We ran PBEsol on CsNa2P (space group Pmmn) and found that its E_form is -0.29 eV atom⁻¹. When K2LiSb (space group R3m) is calculated with WC, the E_form is -0.45 eV atom⁻¹. When Na2Li2SnO4 (space group C2/m) is calculated with PBEsol, the volume per atom is 11.9 Å^3/atom. We ran r2SCAN on Ti2GeSi3 (space group C2, monoclinic) and found that its electron-phonon coupling parameter is 0.313 and its electronic mean free path at T = 300 K is 11.23 nm. When YPd2Al (space group P63/mmc, hexagonal) is calculated with LAK (remark: doubtful: it includes the strain energy of another functional's geometry), the E_form is -0.84 eV atom⁻¹. We ran r2SCAN on Cs2GeF4Br2 (space group I4/mmm) and found that its volume per atom is 28.9 Å^3/atom. When La4Ga2Si3Ge3 (space group C2) is calculated with LDA, the computed bandgap energy is 0.00 eV. We ran MACE-MPA-0 (machine-learned potential) on PtNi2Ge4 (space group R-3m) and found that its arithmetic mean of the Voigt and Reuss shear moduli is 41.45 GPa, its Young's modulus E in the Hill approximation is 111.8 GPa, its C11 is 154.6 GPa, its C12 is 106.8 GPa, its C13 is 85.98 GPa and its C33 is 257.5 GPa. When YAu4Sn (space group P6/mmm) is calculated with r2SCAN+SOC, the E_form is -0.47 eV atom⁻¹. We ran r2SCAN on CaLaYZn (space group I4/mmm, tetragonal) and found that its volume per atom is 32.1 Å^3/atom. We ran r2SCAN+D3(BJ) on NaAgF4 (space group I4/mcm, tetragonal) and found that its computed bandgap energy is 1.81 eV. When CoAl2 (space group Fm-3m, cubic) is calculated with r2SCAN+rVV10, the density of states within about 0.2 eV of the Fermi energy is 0.601 states/eV per atom and the mean carrier speed at the Fermi energy is 5.898 10⁵ m/s. We ran HSEsol+SOC on Pd3Cd (space group Pmm2, orthorhombic) and found that its volume per atom is 15.4 Å^3/atom. When Hf2AlN (space group Immm, orthorhombic) is calculated with SevenNet-l3i5 (machine-learned potential) (remark: without LO-TO splitting), the highest-frequency Γ mode without LO–TO splitting is 565 cm^-1. When PtAg3 (space group Pm-3m) (+3% uniaxial strain along [111], other dimensions held) is calculated with HSE06, the computed bandgap energy is 0.00 eV. When Li2ReCl6 (space group R-3, rhombohedral) is calculated with HSE06+D3(BJ), the C44 is 6.55 GPa, the highest spin magnetic moment among all atomic sites is 2.115 Bohr magnetons and the ν_H is 0.250. We ran PBEsol on Ag2La2ON3 (space group Pm) and found that its ⟨d_NN⟩ (Ag site, 6-fold coordination) is 2.431 Å. We ran r2SCAN on cubic perovskite BaNbO3 (space group Pm-3m) (at 5 GPa) and found that its ν_H is 0.285, its longitudinal sound speed in the polycrystalline material is 7.093 km/s, its polycrystalline transverse sound velocity is 3.889 km/s and its Debye temperature from elastic constants is 543.1 K. As measured, GeP (C2/m) has a volume of 20.75 Å³/atom (90 K, diffraction). We ran r2SCAN+rVV10 on germanium monophosphide (GeP) (space group R3m, rhombohedral) and found that its volume per atom is 21.9 Å^3/atom. When RbSnP (space group R3m, rhombohedral) (on the lattice of KSnP) is calculated with r2SCAN, the ⟨d_NN⟩ is 2.837 Å and the ⟨d_NN⟩ (Rb site, 3-fold coordination) is 3.271 Å. When Ba2Sr2P2O (space group I4/mmm, tetragonal) (+2% biaxial strain in the (001) plane, other dimensions held) is calculated with HSE06 (remark: without LO-TO splitting), the highest-frequency Γ mode without LO–TO splitting is 300 cm^-1. We ran r2SCAN on CaYIr4 (space group F-43m) and found that its E_form is -0.72 eV atom⁻¹. We ran rev-vdW-DF2 on ZrS (space group P4/nmm) (-1.6% biaxial strain in the (110) plane) (remark: doubtful) and found that its mean carrier speed at the Fermi energy is 5.062 10⁵ m/s. When Ti2Pt (space group I4/mmm, tetragonal) is calculated with r2SCAN, the volume per atom is 15.9 Å^3/atom.